DFT results

Formula & Symmetry & Method & Remark & Result & measured \\
\hline
Li8Te3SeO16 & P2 & SOGGA & - & one-third of the trace of the high-frequency dielectric tensor 3.491; n_avg (long-wavelength limit, mean over directions) 1.868 & - \\
AlRbS2 & C2/c, monoclinic & GGA-PBEsol & - & one-third of the trace of the high-frequency dielectric tensor 3.561; threshold energy for strong absorption (10 per micrometer) 4.344 eV; optical reflectance for 589 nm light 13.10 %; refractive index at 589 nm 2.135; 589 nm extinction coefficient 0.000; refractive index at 193 nm 2.505 & - \\
BiSb3Se4Cl4 & Cm & r2SCAN+D3(BJ) & - & one-third of the trace of the high-frequency dielectric tensor 6.572; n_avg (long-wavelength limit, mean over directions) 2.564 & - \\
LuYLi2F8 & I-4, tetragonal & GGA-PBEsol & - & one-third of the trace of the high-frequency dielectric tensor 2.380; n_avg (long-wavelength limit, mean over directions) 1.543; birefringence Δn (n_e − n_o) 0.033 & - \\
AlGa3B3N7 & R3m, rhombohedral & EV93 & - & one-third of the trace of the high-frequency dielectric tensor 5.174; n_avg (long-wavelength limit, mean over directions) 2.275 & - \\
In2Ga3P3S3 & Pmm2 & GGA-PBEsol & doubtful & one-third of the trace of the high-frequency dielectric tensor 8.288; n_avg (long-wavelength limit, mean over directions) 2.879 & - \\
ThZrTiO6 & Cm & r²SCAN & - & one-third of the trace of the high-frequency dielectric tensor 4.582; n_avg (long-wavelength limit, mean over directions) 2.140 & - \\
ZnCaSiGeN4 & I-4, tetragonal & GGA-PBEsol & - & one-third of the trace of the high-frequency dielectric tensor 5.638; n_avg (long-wavelength limit, mean over directions) 2.374; birefringence Δn (n_e − n_o) -0.028 & - \\
Al3GaInSb5 & Cm, monoclinic & GGA-PBEsol & doubtful & one-third of the trace of the high-frequency dielectric tensor 14.65; n_avg (long-wavelength limit, mean over directions) 3.828 & - \\
Y2TaNbO8 & P2 & GGA-PBEsol & - & one-third of the trace of the high-frequency dielectric tensor 4.857; n_avg (long-wavelength limit, mean over directions) 2.204 & - \\
magnesium orthogermanate & R-3, rhombohedral & r²SCAN & - & one-third of the trace of the high-frequency dielectric tensor 2.655; n_avg (long-wavelength limit, mean over directions) 1.630; birefringence Δn (n_e − n_o) 0.018 & Mg2GeO4 (Fd-3m): refractive index = 1.769 (powder, at 589 nm, grain immersion in white light) \\
CsRbAg6S4 & C2/m & GGA-PBEsol & - & one-third of the trace of the high-frequency dielectric tensor 5.049; n_avg (long-wavelength limit, mean over directions) 2.247 & - \\
GaLaSe2 & Pm, monoclinic & GGA-PBEsol & doubtful & one-third of the trace of the high-frequency dielectric tensor 14.57; n_avg (long-wavelength limit, mean over directions) 3.817 & - \\
Ti2N2S & Cmc21, orthorhombic & r2SCAN+D3(BJ) & - & one-third of the trace of the high-frequency dielectric tensor 7.180; n_avg (long-wavelength limit, mean over directions) 2.680 & - \\
AlLiSiGeO6 & P2, monoclinic & GGA-PBEsol & - & one-third of the trace of the high-frequency dielectric tensor 2.491; n_avg (long-wavelength limit, mean over directions) 1.578 & - \\
HgBe2CdTe4 & I-42m, tetragonal & GGA-PBEsol & doubtful & one-third of the trace of the high-frequency dielectric tensor 9.530; n_avg (long-wavelength limit, mean over directions) 3.087 & - \\
diarsenic pentasulfide & C2/c, monoclinic & AK13 & - & one-third of the trace of the high-frequency dielectric tensor 5.635; n_avg (long-wavelength limit, mean over directions) 2.374 & As2S5 (amorphous): refractive index = 2.2 (at 633 nm) \\
Ge3Si3N8 & Cc, monoclinic & GGA-PBEsol & - & one-third of the trace of the high-frequency dielectric tensor 4.723; n_avg (long-wavelength limit, mean over directions) 2.173 & - \\
Sc2In3AlN6 & P31m & GGA-PBEsol & - & one-third of the trace of the high-frequency dielectric tensor 6.663; threshold energy for strong absorption (10 per micrometer) 3.083 eV; optical reflectance for 589 nm light 22.65 %; refractive index at 589 nm 2.797; refractive index at 193 nm 1.919; 193 nm extinction coefficient 1.854 & - \\
HgMgS2 & Pmc21, orthorhombic & GGA-PBEsol & doubtful & one-third of the trace of the high-frequency dielectric tensor 6.200; n_avg (long-wavelength limit, mean over directions) 2.490 & - \\
Li3PTe4 & Pmn21, orthorhombic & r²SCAN & doubtful & one-third of the trace of the high-frequency dielectric tensor 6.163; n_avg (long-wavelength limit, mean over directions) 2.483 & - \\
Sr2CN2F2 & P-3m1, trigonal & GAM & - & one-third of the trace of the high-frequency dielectric tensor 2.596; n_avg (long-wavelength limit, mean over directions) 1.611; birefringence Δn (n_e − n_o) 0.188 & - \\
CsFrTeCl6 & F-43m, cubic & EV93 & - & one-third of the trace of the high-frequency dielectric tensor 2.901; n_avg (long-wavelength limit, mean over directions) 1.703; birefringence Δn (n_e − n_o) 0.000 & - \\
BiSc2LiO6 & R3, rhombohedral & GGA-PBEsol & - & one-third of the trace of the high-frequency dielectric tensor 5.112; n_avg (long-wavelength limit, mean over directions) 2.261 & - \\
disodium hexafluorotitanate & P-31m, trigonal & GGA-PBEsol & - & one-third of the trace of the high-frequency dielectric tensor 2.243; n_avg (long-wavelength limit, mean over directions) 1.498; birefringence Δn (n_e − n_o) 0.014 & Na2TiF6 (P321): refractive index = 1.412 (at 589 nm, least principal value) \\
Li4SSe & P4/mmm, tetragonal & LDA & - & one-third of the trace of the high-frequency dielectric tensor 4.151; n_avg (long-wavelength limit, mean over directions) 2.037; birefringence Δn (n_e − n_o) 0.001 & - \\
Zn2Mg5O7 & Immm, orthorhombic & GGA-PBEsol & - & one-third of the trace of the high-frequency dielectric tensor 3.755; n_avg (long-wavelength limit, mean over directions) 1.938 & - \\
KAgZrF6 & P312 & GGA-PBEsol & - & one-third of the trace of the high-frequency dielectric tensor 2.160; n_avg (long-wavelength limit, mean over directions) 1.470 & - \\
Zn6MgO7 & R3m, rhombohedral & r2SCAN+D3(BJ)-ATM & - & one-third of the trace of the high-frequency dielectric tensor 4.143; n_avg (long-wavelength limit, mean over directions) 2.035 & - \\
MgAg2SiTe4 & I-42m & GGA-PBEsol & doubtful & one-third of the trace of the high-frequency dielectric tensor 10.23; n_avg (long-wavelength limit, mean over directions) 3.198 & - \\
Ag3HfF7 & Cm & r²SCAN & - & one-third of the trace of the high-frequency dielectric tensor 2.912; n_avg (long-wavelength limit, mean over directions) 1.706 & - \\
Pb2TiSnO6 & P4/mmm & GAM & - & one-third of the trace of the high-frequency dielectric tensor 6.964; n_avg (long-wavelength limit, mean over directions) 2.639; birefringence Δn (n_e − n_o) 0.042 & - \\